Computed values

TPSS gives La2LuAlO6 (space group C2/m) (-1.6% uniaxial strain along [001]) a directionally averaged hole effective mass (harmonic mean) of 1.381 m_0.
PBE gives BInNSb (space group P3m1, no. 156) (+1.5% (11-20) biaxial strain, out-of-plane dimension fixed) (remark: doubtful) a mean Fermi speed of 3.494 10⁵ m/s.
PET-OMat-S (machine-learned potential) predicts that Cu2O3Sr (space group Cmmm, no. 65) (under an applied pressure of 4.5 GPa) (remark: without LO-TO splitting) has an ω_max(Γ) of 594 cm-1.
Measurements on Ga2S3 (γ, F-43m) find a static permittivity of 7.5 (298 K, infrared reflectivity). PBEsol predicts that monoclinic Ga2S3 (space group Cc, no. 9) has a total (electronic + ionic) dielectric constant of 10.4.
PBE gives CuGaO2 (space group P3m1, no. 156) an electronic DOS in a window of about ±0.2 eV centered on the Fermi energy of 0.417 states/eV per atom, a mean Fermi speed of 1.412 10⁵ m/s, a DOS spin polarization near EF of -24.74 % and a largest local magnetic moment (spin contribution) of 0.132 μ_B.
PBE predicts that CrI2P2W (space group P-6m2, no. 187) has a calculated VBM–CBM gap of 0.00 eV.
PBE predicts that NNb (space group Fm-3m, no. 225) has a mean Fermi speed of 8.600 10⁵ m/s.
As measured, BP (F-43m) has a smallest direct gap of 4.25 eV (film, photo- and electroreflectance). r2SCAN+rVV10 predicts that BP (space group P-6m2, no. 187) has a calculated Eg (direct) of 0.969 eV.
PBE predicts that CuO2 (space group Fd-3m, no. 227) (under an applied pressure of 4 GPa) has a unit-cell edge length a of 8.122 angstrom, a ρ_calc of 4.738 g/cm³, an average nearest-neighbor distance ⟨dNN⟩ of 1.930 angstrom, a shortest bond length from Cu to its first coordination sphere of 1.930 angstrom, a longest Cu–neighbour distance in the first coordination sphere of 1.930 angstrom and a volume change of -5.497 %.
PBE gives Mo2ReS8W (space group Pmm2, no. 25) an electronic DOS in a window of about ±0.4 eV centered on the Fermi energy of 0.240 states/eV per atom.
r2SCAN predicts that AlC2Ti3 (space group P63/mmc, no. 194) (biaxially strained by -3% in the (0001) plane) has a total energy per atom referenced to zero strain of 32.51 meV per atom and a ⟨σ∥⟩ (tension positive) of -14.26 GPa.
PBE predicts that CdHgSeTe (space group R3m, no. 160) (under an applied pressure of 3 GPa) (remark: without LO-TO splitting) has an ω_max(Γ) of 166 cm-1.
As measured, LiNO3 (R-3c) has a formation enthalpy of -482.3 kJ/mol (trigonal, 298 K). MACE-MPA-0 (machine-learned potential) gives LiNO3 (space group R-3c, no. 167) an E_form of -1.14 eV per atom.
LDA predicts that CHfOPb (space group P3m1, no. 156) has a calculated VBM–CBM gap of 0.00 eV.
AM05 predicts that Hf2NbO8Ti (space group Pmmm, no. 47) (remark: doubtful: it includes the strain energy of another functional's geometry) has an E_form of -3.05 eV per atom.
HSE06 predicts that K3NaFeCl6 (space group R-3m) has a net magnetic moment μ of 0.36 μB/atom.
Experiment gives unstrained CSi (6H, P63mc) a hole mass of 1 m_e. PBEsol gives 27R-CSi (ε = +2% along [1-100], all other strain components zero) a directionally averaged hole effective mass (harmonic mean) of 0.571 m_0, a total energy per atom referenced to zero strain of 6.186 meV per atom and a uniaxial stress (+ tensile, − compressive) of 9.533 GPa.
rigid-ion Morse (force field) gives O4SiSn (space group Cmmm, no. 65) (sheared by +2.25% between the [100] and [010] axes) (remark: without LO-TO splitting) an ω_max(Γ) of 939 cm-1.
optB88-vdW gives CNNb2 (space group P4/mmm, no. 123) (sheared by +1.5% between the [001] and [110] axes) a mean Fermi speed of 7.457 10⁵ m/s, a total energy per atom referenced to zero strain of 1.000 meV per atom and a shearing stress (τ) of 1.950 GPa.
LDA predicts that HfO8Si2Zr (space group I-4m2, no. 119) has a calculated Eg (direct) of 5.253 eV.
PBE predicts that W2S3Se (space group P3m1) (remark: doubtful: it includes the strain energy of another functional's geometry) has an E_form of -0.75 eV per atom.
PET-OMAD-S (machine-learned potential) gives C3Si3SnTa (space group Pmm2, no. 25) (remark: without LO-TO splitting) an ω_max(Γ) of 1092 cm-1.
HSE06@PBE gives Ge3N8Si3 (space group Pm, no. 6) a calculated VBM–CBM gap of 4.58 eV.
In experiments on GaInO3 (P63/mmc), the volume is 11.42 Å³/atom (diffraction). LDA predicts that GaInO3 (space group R3c, no. 161) has a volume of 10.7 A^3/atom.